Crystal  Symmetry  System  experiment  Method  Remark  Result
orthorhombic FeSe2  -  -1.5% uniaxial strain parallel to [001]  unstrained FeSe2 (orthorhombic, Pnnm): band gap = 1.0 eV  HSE06  doubtful  calculated bandgap 1.5 eV
Al4TaZr  Imma  constrained to the TiTaAl4 lattice  -  LDA  -  average DOS within approximately ±0.4 eV of the Fermi level 0.410 states/eV per atom
ordered Mg0.5Zn0.5O  Imma  -  -  LDA  -  calculated density 5.475 g/cm^3; avg. NN distance rNN 2.087 Å; unit-cell parameter a 5.939 Å; b-axis lattice constant 8.393 Å; c-axis lattice parameter 5.923 Å
ZnCu2SiS4  Pmn21  -  a = 7.437, b = 6.4, c = 6.139 Å (single crystal, 296 K, single-crystal X-ray diffraction, on the paper's own axes), density = 3.97 g/cm³ (orthorhombic wurtz-stannite, calculated from X-ray cell)  PBEsol  -  unit-cell parameter a 7.284 Å; b-axis lattice constant 6.373 Å; c-axis lattice parameter 6.089 Å; calculated density 4.098 g/cm^3; avg. NN distance rNN 2.199 Å; shortest S–X distance (X in the first shell) 2.147 Å
Sn2CuAuNi4  Amm2  +1% axial strain along [100] at fixed cross-section  -  PBEsol  -  average DOS within approximately ±0.2 eV of the Fermi level 0.589 states/eV per atom; E_strained − E_unstrained 1.007 meV atom⁻¹; uniaxial tensile stress (negative in compression) 2.480 GPa
ordered K0.5Na0.5CrF4  Immm  -  -  PET-OMat-S (machine-learned potential)  -  Voigt–Reuss–Hill shear modulus 18.86 GPa; isotropic Young's modulus in the Voigt–Reuss–Hill (VRH) scheme 48.80 GPa
NiCo2Si6  P-3m1  sheared by +3.6% between the [1-100] and [11-20] axes  -  PBEsol  -  average DOS within approximately ±0.2 eV of the Fermi level 0.238 states/eV per atom
Au7Pd  Cmmm  -  -  PBEsol  -  volume 17 Å3/atom